r²SCAN gives monoclinic WNiSi2 (Cm) a density of states within about 0.2 eV of the Fermi level of 0.407 states/eV per atom, a mean Fermi velocity of 4.004 10⁵ m/s, a Drude plasma energy (mean over directions) of 4.028 eV and a resistivity times mean free path, ρλ (mean over directions) of 14.85 10⁻¹⁶ Ω m². PET-MAD-S 1.6+D3(BJ) (machine-learned potential) gives tetragonal Ga3PAs2 (I-4m2) (+2.4% biaxial strain in the (001) plane) a volume of 22.1 Å³ per atom. PBEsol predicts that Mg4CuZn (I422) has a volume of 18.4 Å³ per atom. LDA predicts that rhombohedral Sr2NiGe (R3m) has a density of states within about 0.2 eV of the Fermi level of 0.838 states/eV per atom and a mean Fermi velocity of 2.393 10⁵ m/s. LDA predicts that tetragonal Al4PSb3 (I-42m) has a volume of 26.0 Å³ per atom. PBEsol gives trigonal LiSrCuF6 (P312) (+2.25% uniaxial strain along [1-100], other dimensions held) a lowest optical phonon at the zone centre (negative if imaginary) of 85.68 cm⁻¹. r²SCAN gives trigonal TiMoN2 (P312) a volume of 9.8 Å³ per atom. r²SCAN gives orthorhombic Zr4Ta4SiGe3 (Amm2) a formation energy of -0.73 eV per atom. PBEsol gives Pd2Si (P-62m) a volume of 13.9 Å³ per atom. As measured, it has a volume of 13.94 Å³/atom (diffraction). HSE06 gives Sc2HfTaO (P4/mmm) a computed band gap of 0.00 eV. r²SCAN predicts that orthorhombic Ga5Sb3Te3 (Pmm2) has a formation energy of -0.30 eV per atom. r2SCAN+rVV10 gives monoclinic MoTeS4 (P2/m) (+3% biaxial strain in the (100) plane, other dimensions held) a net magnetic moment of 0.33 μB per atom.